Simulation summary

According to hybrid DFT (HSE06), Sc3RhGaAl2SnGe [Pm, #6] has a density of states within about 0.4 eV of the Fermi level of 0.264 states/eV per atom and an energy of mixing from Sc3RhGaAl2Ge2 and Sc3RhGaAl2Sn2 in the Amm2 structure of 9.433 meV/atom.
According to r2SCAN+D3(BJ), a two-dimensional (2D) nanosheet of ordered MoSe1.5Te0.5 [Pm, #6] (1 layer) has a formation energy of -0.48 eV per atom.
According to hybrid DFT (HSE06), the neutral Sr vacancy in Sr2CrTaO6 [I4/m, #87] (30-atom cell) (remark: not the ground state) has a net spin moment of the cell of 7 μB.
At the optB88-vdW level, a slab cut parallel to the (110) plane of CaSc4Pd5 (about 9 Å thick (on the ordered crystal's own axes), with La for the outermost Ca) shows a density of states within about 0.2 eV of the Fermi level of 0.659 states/eV per atom.
According to DFT (PBEsol), a Nb8Co(100) slab [I4/mmm, #139] (14.4 Å film) has a work function of 3.82 eV.
According to DFT-LDA, silver arsenate [P-43n, #218] has a density of states within about 0.4 eV of the Fermi level of 0.311 states/eV per atom.
According to DFT (r2SCAN), substitutional P on the C site in Y5C [R-3m, #166] (1 in 4) has a density of states within about 0.4 eV of the Fermi level of 1.215 states/eV per atom.
According to DFT (r2SCAN), an ordered CdS0.2Se0.4Te0.4(010) slab [Cm, #8] (6.6 Å film) has a surface energy of 0.34 J/m².
At the DFT (PBEsol) level, a V4CuTe8(001) slab [F-43m, #216] (10.7 Å film) shows a work function of 4.92 eV.
At the DFT (r2SCAN) level, CaGa2As2 [P6_3/mmc, #194] shows a lattice constant a of 3.975 Å and a lattice constant c of 16.72 Å.
At the DFT (PBEsol) level, the (110) surface of V3Mo2Rh [P4/mmm] (4.3 Å film) shows a surface energy of 2.78 J/m².
Experimentally, BiSeI (Pnma) has an electron affinity of 4.1 eV (film, UPS ionisation energy minus the measured optical gap). At the DFT (PBEsol) level, a bismuth selenoiodide(010) slab [Pnma, #62] (8.5 Å film) shows an electron affinity of 4.16 eV.
At the HSE12s level, MnFe3PdNi [Pm, #6] shows a density of states within about 0.4 eV of the Fermi level of 0.258 states/eV per atom and a spin polarisation near the Fermi level of -20.21 %.
According to DFT (r2SCAN), a neutral Sc-on-Co antisite in Sc2Co3Pt [P63/mmc] (36-atom cell) has a density of states within about 0.4 eV of the Fermi level of 0.693 states/eV per atom, a spin polarisation near the Fermi level of -28.21 %, a net spin moment of the cell of 17.25 μB and a largest spin moment on one atom of 1.489 μB.
At the HSE12s level, a V5MnRu4(110) slab [P4/mmm, #123] (8.3 Å film) shows a work function of 4.80 eV.
According to rev-vdW-DF2, substitutional Pb on the Mg site in Ba2MgAu [R3m, #160] (1 in 7) (remark: doubtful: it includes the strain energy of another functional's geometry) has a substitution energy of -0.31 eV.